DFT results

[DFT (PBE)] tetragonal TaAlPb₂O₆ (P4/mmm, no. 123), -1% biaxial strain in the (001) plane (remark: without LO-TO splitting): top zone-centre optical mode = 682 cm-1
[DFT (PBEsol)] 4H-zinc sulfide, +3% shear strain between [11-20] and [1-100] (remark: without LO-TO splitting): top zone-centre optical mode = 338 cm-1 [measured: unstrained ZnS (F-43m): highest zone-centre phonon = 277.5 cm⁻¹ (16 K, Raman scattering)]
[r2SCAN+D3(BJ)-ATM] cubic AlIn₃P₄ (P4̄3m, no. 215) (remark: without LO-TO splitting): top zone-centre optical mode = 401 cm-1
[r2SCAN meta-GGA] orthorhombic GeSi₇ (Amm2, no. 38), on the lattice of SnSi7 (remark: without LO-TO splitting): top zone-centre optical mode = 477 cm-1
[DFT (PBE)] MnSe (Fm-3m), on the lattice of MnS (remark: without LO-TO splitting): top zone-centre optical mode = 226 cm-1
[DFT (PBE)] In₂SeS, atomically thin sheet (remark: without LO-TO splitting): top zone-centre optical mode = 261 cm-1
[DFT (PBE)] Hf3TiO8 (P-43m) (remark: without LO-TO splitting): top zone-centre optical mode = 720 cm-1
[PET-MAD-S 1.6 (machine-learned potential)] trigonal Ga₉ScLu₂ (P3̄m1, no. 164) (remark: without LO-TO splitting): top zone-centre optical mode = 240 cm-1
[DFT (PBE)] hcp yttrium, +1.2% biaxial strain in the (0001) plane (remark: without LO-TO splitting): top zone-centre optical mode = 154 cm-1
[rVV10] hexagonal graphite (carbon), +2% biaxial strain in the (0001) plane (remark: without LO-TO splitting): top zone-centre optical mode = 1411 cm-1 [measured: unstrained C (hexagonal graphite, P63/mmc): highest zone-centre phonon = 1588 cm⁻¹ (298 K, E1u mode, infrared-active, infrared reflectance)]
[spline MEAM (force field)] R8 silicon (R3̄, no. 148) (remark: doubtful: this method may have relaxed the cell to another structure than the given one; without LO-TO splitting): top zone-centre optical mode = 575 cm-1 [measured: Si (diamond cubic, Fd-3m): highest zone-centre phonon = 520 cm⁻¹ (single crystal, micro-Raman)]
[r2SCAN meta-GGA] rock-salt SrSe (Fm-3m) (remark: without LO-TO splitting): top zone-centre optical mode = 136 cm-1 [measured: zone-centre TO phonon = 141 cm⁻¹]
[PET-OMAD-S (machine-learned potential)] cubic GaInPt (F4̄3m, no. 216) (remark: without LO-TO splitting): top zone-centre optical mode = 160 cm-1
[PET-OMAD-S (machine-learned potential)] cubic strontium titanate (Pm3̄m, no. 221), -0.8% uniaxial strain along [111] (remark: without LO-TO splitting): top zone-centre optical mode = 527 cm-1 [measured: unstrained SrTiO3 (cubic perovskite, Pm-3m): highest zone-centre phonon = 546 cm⁻¹ (earlier experimental reports)]
[DFT-LDA] tetragonal Au₂HgN (P4/mmm, no. 123) (remark: doubtful: it relaxed to a cell whose proportions differ from the given one's by over 8%; without LO-TO splitting): top zone-centre optical mode = 493 cm-1
[DFT (PBEsol)] MgZnO2 (R3m), -2.4% biaxial strain in the (0001) plane (remark: without LO-TO splitting): top zone-centre optical mode = 563 cm-1
[PET-OMat-S (machine-learned potential)] galena (lead sulfide) (remark: without LO-TO splitting): top zone-centre optical mode = 42 cm-1 [measured: highest zone-centre phonon = 65 cm⁻¹ (at 300 K)]
[r2SCAN meta-GGA] tetragonal KRbCl₂ (P4/mmm, no. 123), +1.5% uniaxial strain along [100] (remark: without LO-TO splitting): top zone-centre optical mode = 149 cm-1
[MACE-MPA-0 (machine-learned potential)] rhombohedral Ta₂LiKO₆ (R3, no. 146) (remark: without LO-TO splitting): top zone-centre optical mode = 908 cm-1
[DFT (PBEsol)] cubic cesium iodide (CsI) (Fm3̄m, no. 225) (remark: without LO-TO splitting): top zone-centre optical mode = 62 cm-1 [measured: CsI (Pm-3m): highest zone-centre phonon = 63.71 cm⁻¹ (measured phonon dispersion)]
[PET-OMat-S (machine-learned potential)] rhombohedral InAl₆N₇ (R3̄m, no. 166) (remark: without LO-TO splitting): top zone-centre optical mode = 785 cm-1
[GFN1-xTB (tight binding)] monoclinic Al₂PAs (Pm, no. 6) (remark: without LO-TO splitting): top zone-centre optical mode = 411 cm-1
[DFT (PBE)] trigonal ZrCe₂O₆ (P3̄m1, no. 164), +0.8% biaxial strain in the (0001) plane (remark: without LO-TO splitting): top zone-centre optical mode = 543 cm-1
[r2SCAN meta-GGA] L21 Co₂MnGe (remark: without LO-TO splitting): top zone-centre optical mode = 282 cm-1
[DFT (PBEsol)] NiAg (R-3m), at 1.5 GPa (remark: without LO-TO splitting): top zone-centre optical mode = 256 cm-1
[optB88-vdW] antifluorite Mg2Sn (Fm-3m), +4.5% shear strain between [001] and [110] (remark: doubtful: differences from other cells or methods may come from unequal k-meshes, smearings or other settings; without LO-TO splitting): top zone-centre optical mode = 233 cm-1 [measured: unstrained Mg2Sn (antifluorite, Fm-3m): highest zone-centre phonon = 221 cm⁻¹ (ceramic, 300 K, Raman spectroscopy)]
[PET-OMat-S (machine-learned potential)] Pd2Si (Fm-3m), +1.5% biaxial strain in the (001) plane, other dimensions held (remark: without LO-TO splitting): top zone-centre optical mode = 287 cm-1
[PBEsol+D3(BJ)] rhombohedral Na₂HCl (R3̄m, no. 166), -1% biaxial strain in the (10-10) plane (remark: without LO-TO splitting): top zone-centre optical mode = 715 cm-1
[SevenNet-l3i5 (machine-learned potential)] cubic CoMnSe (F4̄3m, no. 216), on the lattice of MnCoTe (remark: without LO-TO splitting): top zone-centre optical mode = 142 cm-1
[DFT (PBEsol)] monoclinic NbZrSe₂Te₂ (P2/m, no. 10) (remark: without LO-TO splitting): top zone-centre optical mode = 256 cm-1
[SevenNet-0 (machine-learned potential)] orthorhombic NbSnSr₂O₆ (Pmm2, no. 25) (remark: doubtful; without LO-TO splitting): top zone-centre optical mode = 618 cm-1
[SevenNet-l3i5 (machine-learned potential)] trigonal Ge₇Sn (P3m1, no. 156), -3% biaxial strain in the (0001) plane (remark: without LO-TO splitting): top zone-centre optical mode = 233 cm-1 [measured: Ge0.875Sn0.125 (alloy, diamond cubic, biaxially strained, Fd-3m): highest zone-centre phonon = 295 cm⁻¹ (film, 125 K, Raman spectroscopy)]